Formula & Symmetry & Theory & Remark & Result & lab value \\
\hline
Co & Fm-3m & GGA-PBEsol & doubtful & elastic tensor component C12 190.3 GPa & C12 = 160 GPa (298 K) \\
ferrite (elemental iron) & - & GGA-PBE & - & elastic tensor component C12 146.2 GPa; elastic tensor component C44 98.40 GPa; largest local spin magnetic moment μ_spin 2.255 μB; νH 0.309; polycrystalline longitudinal elastic wave velocity vl 6.045 km s⁻¹; isotropic aggregate VS 3.177 km s⁻¹ & C12 = 136 GPa (bcc, single crystal, 300 K, adiabatic), C44 = 121.9 GPa (measured constants extrapolated to 0 K), ordered moment = 2.2 μB (for Fe, neutron scattering), Poisson's ratio = 0.293 (293 K, soft), longitudinal speed of sound = 5920 m/s (acoustic wave velocities), transverse speed of sound = 3.26 km/s \\
face-centered cubic nickel & - & PBE+rVV10L & - & elastic tensor component C12 165.9 GPa; elastic tensor component C44 135.0 GPa; largest local spin magnetic moment μ_spin 0.623 μB; νH 0.296; polycrystalline longitudinal elastic wave velocity vl 6.083 km s⁻¹; isotropic aggregate VS 3.277 km s⁻¹ & C12 = 147.3 GPa (fcc), C44 = 118.5 GPa (single crystal, 298 K, demagnetised), ordered moment = 0.6 μB (fcc, for Ni, 0 K, neutron diffraction), Poisson's ratio = 0.31 (fcc, 298 K), longitudinal speed of sound = 5.81 km/s (fcc, 293 K), transverse speed of sound = 2960 m/s (from measured elastic properties) \\